* LiPt2Al (space group I4/mmm, #139): r²SCAN density 13.20 g/cm³, cohesive energy 5.15 eV/atom, states at Fermi level 0.167 per eV per atom
* Nd2CrO4 (space group I4/mmm, #139): r2SCAN linear response magnon bandwidth by linear response 59 meV, Curie-Weiss temperature by linear response -497 K, magnon speed by linear response 25.6 km/s
* CsNiWCl6 (space group Pmma): r2SCAN+U+rVV10 volume 28.9 Å³ per atom
* perovskite CeFeO3: r2SCANh magnetic moment 0.00 μB per atom
* Ca3Mn4Si4 (space group I4/mmm, #139): r2SCAN, by a search for non-collinear orders net moment with spins free to turn 0.00 μB per formula unit
* KClO3 (space group Pnma, #62): GGA-PBEsol formation energy -0.83 eV per atom; vs experimental value: KClO3 (P21/m): formation enthalpy -95.1 kcal/mol (single crystal, 298 K)
* Tl2Ag3InTe4 (space group P4_2/mcm, #132): HSE calculated band gap 0.35 eV
* NaSrAs (space group P-62m): r²SCAN formation energy -1.07 eV per atom
* Co5Be4Si (space group P4/m, #83): r²SCAN density 6.75 g/cm³, cohesive energy 4.67 eV/atom, states at Fermi level 0.38 per eV per atom
* LaPtZn2 (space group Cmcm, #63): the RPA on formation and cohesion (on PBEsol's orbitals) formation energy by the RPA -0.69 eV per atom
* NaEuIrH6 (space group F-43m, #216): r²SCAN volume 11.1 Å³ per atom
* CoCN2 (space group P6_3/mmc, #194): HSE calculated least direct gap 3.35 eV
* LiCrTiO4 (space group Pmc2_1, #26): r2SCAN+U volume 10.0 Å³ per atom
* Lu3RhO6 (space group R-3, #148): HSE calculated band gap 3.89 eV
* CsC8P (space group C2/m, #12): r²SCAN volume 18.1 Å³ per atom
* NaInTe2 (space group I4/mcm, #140), element: Na: PBEsol, harmonic root-mean-square displacement of Na along one axis at 298 K by PBEsol 0.243 Å
* CaBeO2 (space group I-42d, #122): r²SCAN volume 10.1 Å³ per atom
* RbKGeF6 (space group P6_3mc, #186): HSEsol formation energy -2.91 eV per atom
* monoclinic KOH (space group P21): GGA-PBE volume 14.5 Å³ per atom; vs experimental value: KOH (P21/c): volume 14.04 Å³/atom (diffraction)
* Ba2AgO2Cl (space group R-3m, #166): HSE calculated least direct gap 4.06 eV
* NaNbS2 (space group P-6m2): r2SCAN+rVV10 formation energy -1.43 eV per atom
* NdPtAl2Si (space group I4mm, #107): GGA-PBE (remark: 4f levels left out) calculated band gap 0.00 eV
* Mg2Si (space group P6_222, #180): GGA-PBE calculated band gap 0.00 eV; vs experimental value: Mg2Si (cubic, Fm-3m): band gap 0.77 eV
* Ba3TiWO8 (space group R3m, #160): HSE calculated least direct gap 4.98 eV
* LuPaO4 (space group I41/amd): r²SCAN formation energy -3.98 eV per atom
* ScCo2 (space group Fd-3m, #227): r²SCAN volume 13.7 Å³ per atom; vs experimental value: volume 13.63 Å³/atom (diffraction)
* Pd2AgCd (space group I4/mmm, #139): r²SCAN density 10.92 g/cm³, energy above competing phases -17 meV/atom, cohesive energy 3.34 eV/atom, states at Fermi level 0.22 per eV per atom
* rosiaite-type CaSb2O6: HSE magnetic moment 0.00 μB per atom
* Ba2CuO2(CO3) (space group I-42m): r²SCAN volume 14.2 Å³ per atom
* Li2La3O(BO3)3 (space group Cm, #8): r²SCAN formation energy -3.05 eV per atom
* beta-V2O5 (space group P21/m): DD-r2SCANH excess of the least direct gap over the band gap by DD-r2SCANH 0.32 eV
* AgBiTe2 (space group R-3m, #166): r²SCAN volume 29.6 Å³ per atom; vs experimental value: AgBiTe2 (P-3m1): volume 29.89 Å³/atom (diffraction)